As measured, Sb2SeS2 (alloy, Pnma) has a band gap of 1.42 eV (film, optical transmission). When Sb2SeS2 (Pnma) is calculated with DFT-HSE06, the computed least direct gap is 0.84 eV.
When NiBaF6 (R-3m) is calculated with DFT-HSE06, the computed least direct gap is 4.03 eV and the computed band gap with spin-orbit coupling is 4.03 eV.
We ran PBE0 on Zn2WO4 (C2/c) and found that its computed least direct gap is 2.78 eV, its density is 6.60 g/cm³ and its energy above competing phases is 110 meV/atom.
We ran r2SCANh on Lu6ZnIn5O18 (Cm) and found that its computed least direct gap is 0.96 eV, its density is 8.28 g/cm³ and its energy above competing phases is 60 meV/atom.